Calculated properties

HSE06 predicts that Pb2ScSbO6 [R3] has a theoretical minimum direct energy gap of 4.09 eV.
r2SCAN gives ZnIn$_2$SnN$_4$ [P-42m, tetragonal] a magnetization M of 0.00 μ_B/atom.
r2SCAN predicts that ZrBe$_2$ [I4$_1$/amd, tetragonal] has a mean atomic volume of 13.7 Å³/atom.
r²SCAN linear response, mean field predicts that RbYMnTe$_3$ [Cmcm, orthorhombic] has a molecular-field Néel point from a linear-response calculation of 194 K.
r2SCAN predicts that AgCo$_2$SeCl$_3$ [P-4m2, tetragonal] has a degree of spin polarisation of a current flowing in the best direction of 0.0 %, a maximum altermagnetic spin splitting of 0.00 eV, an average altermagnetic spin splitting of 0.000 eV and an E(lowest non-altermagnetic order) − E(lowest altermagnetic order) of -24.6 meV per magnetic atom.
r²SCAN+rVV10 gives SnTa2O6 [C2/c] a ΔE$_f$ of -2.79 eV/atom.
r2SCAN gives MnVO$_4$ [I4$_1$md, tetragonal] a largest site-resolved magnetic moment of 2.63 μ_B, a volume magnetization μ$_{0M}$ of 0.82 T, a Fermi-level spin polarization magnitude of 100 % and a magnetic energy difference ΔE = E$_{other}$ − E$_{FM}$ (lowest-energy other order) of 14 meV per magnetic atom.
r2SCAN predicts that Sr$_2$NiH$_5$ [Pmn2$_1$, orthorhombic] has a theoretical VBM–CBM gap of 0.42 eV.
PBE gives LaCuBi$_2$ [P4/nmm, tetragonal] (compare: mixture) a PBE-optimized volume of 27.09 Å³/atom and a formation energy (DFT-PBE) of -0.554 eV/atom.
G0W0@r²SCAN gives spinel CdIn$_2$Se$_4$ (gap: G0W0, wavelength: 589, thickness: 500) a theoretical E$_g$ (G0W0, target gap for shifting the spectrum) of 1.26 eV. In experiments on CdIn2Se4 (P-42m), the band gap is 1.55 eV (photocurrent spectral response in a photoelectrochemical cell).
r2SCAN predicts that PdSn [Pnma, orthorhombic] has a K$_0$ of 108 GPa.
r2SCAN predicts that LiGeIrO$_4$ [Imma, orthorhombic] has a ρ$_{calc}$ of 7.42 g/cm3, an energy above the convex hull of competing phases of 49 meV per atom and an E$_{coh}$ per atom of 4.98 eV/atom.
PBE predicts that Sr$_2$Ru$_3$O$_{10}$ [C2/m, monoclinic] has a largest site-resolved magnetic moment of 0.56 μ_B, a volume magnetization μ$_{0M}$ of 0.00 T and a magnetic energy difference ΔE = E$_{other}$ − E$_{FM}$ (lowest-energy other order) of -15 meV per magnetic atom.
r2SCAN predicts that Cu$_2$GaAlS$_4$ [I-4, tetragonal] has a magnetization M of 0.00 μ_B/atom.
r2SCAN gives FeN$_2$ [Pnnm, orthorhombic] a largest site-resolved magnetic moment of 1.83 μ_B, a volume magnetization μ$_{0M}$ of 0.91 T and a Fermi-level spin polarization magnitude of 35 %.
PBE0 gives NaCuTe [P4/nmm] a PBE0 band gap of 2.36 eV.
r²SCAN+U gives Ni3MnCl8 [P2/m] (remark: the magnetic order is undecided) a largest site-resolved magnetic moment of 4.48 μ_B, a volume magnetization μ$_{0M}$ of 0.00 T and a magnetic energy difference ΔE = E$_{other}$ − E$_{FM}$ (lowest-energy other order) of 0.0 meV per magnetic atom.
PBE predicts that ZrAu$_2$Zn [Fm-3m, cubic] has a magnetization M of 0.00 μ_B/atom.
vdW-DF3-opt2 gives gamma-InSe [R3m] a magnetization M of 0.00 μ_B/atom.
r²SCAN+U gives MnO(OH) [P2$_1$, monoclinic] a degree of spin polarisation of a current flowing in the best direction of 0.0 %, a maximum altermagnetic spin splitting of 0.00 eV, an average altermagnetic spin splitting of 0.000 eV and an E(lowest non-altermagnetic order) − E(lowest altermagnetic order) of -32.4 meV per magnetic atom.
r²SCAN+D4 predicts that SOCl$_3$ [P1, triclinic] has a ρ$_{calc}$ of 1.98 g/cm3 and an energy above the convex hull of competing phases of 32 meV per atom.
r2SCAN predicts that B2 TiCo has a ΔE$_f$ of -0.41 eV/atom. In experiments on TiCo (Pm-3m), the formation enthalpy is -82.6 kJ/mol, or -0.428 eV/atom (298 K, direct synthesis calorimetry).
r²SCAN+U gives Na$_3$Mn$_2$Cl$_5$F$_2$ [C2/m, monoclinic] a ρ$_{calc}$ of 2.55 g/cm3.
r²SCAN+D4 predicts that IrSeBr [C2/m] has a mean atomic volume of 22.9 Å³/atom.
r2SCAN gives CaFe$_2$PN$_4$ [I-42m, tetragonal] a mean atomic volume of 10.9 Å³/atom.
r2SCAN gives CoTaTe2 [P21/c] a mean atomic volume of 24.0 Å³/atom. In the lab, CoTaTe2 (P21/c) shows a volume of 22.21 Å³/atom (298 K, diffraction).
r²SCAN+rVV10 predicts that FeO(OH) [R3m, rhombohedral] has a largest site-resolved magnetic moment of 3.83 μ_B, a volume magnetization μ$_{0M}$ of 0.00 T and a magnetic energy difference ΔE = E$_{other}$ − E$_{FM}$ (lowest-energy other order) of -86 meV per magnetic atom. In the lab, FeO(OH) (α (goethite), Pnma) shows an ordered moment of 4 μB (for Fe). In the lab, FeO(OH) (goethite, Pnma) shows a saturation magnetisation of 0.0025 T (weak moment from uncompensated spins at vacancies).
r²SCAN+D3 gives Y$_2$Al$_2$C$_3$ [R-3m, rhombohedral] a ΔE$_f$ of -0.51 eV/atom.
r2SCAN gives Cs$_2$Zn$_3$N$_2$S [C2/c, monoclinic] a ρ$_{calc}$ of 4.55 g/cm3, an energy above the convex hull of competing phases of 91 meV per atom and an E$_{coh}$ per atom of 2.68 eV/atom.
r2SCAN gives Lu$_2$ZrO$_3$F$_4$ [C2, monoclinic] a mean atomic volume of 11.5 Å³/atom.
r²SCAN+U gives Ni$_2$Mn$_3$F$_{10}$ [C2/m, monoclinic] a ρ$_{calc}$ of 4.40 g/cm3 and an energy above the convex hull of competing phases of 28 meV per atom.
PBE gives Y3Au3Sb4 [I-43d] a ρ$_{calc}$ of 9.07 g/cm3, an energy above the convex hull of competing phases of -49 meV per atom and an E$_{coh}$ per atom of 4.08 eV/atom. Measurements on it find a density of 9.35 g/cm³ (directly measured density).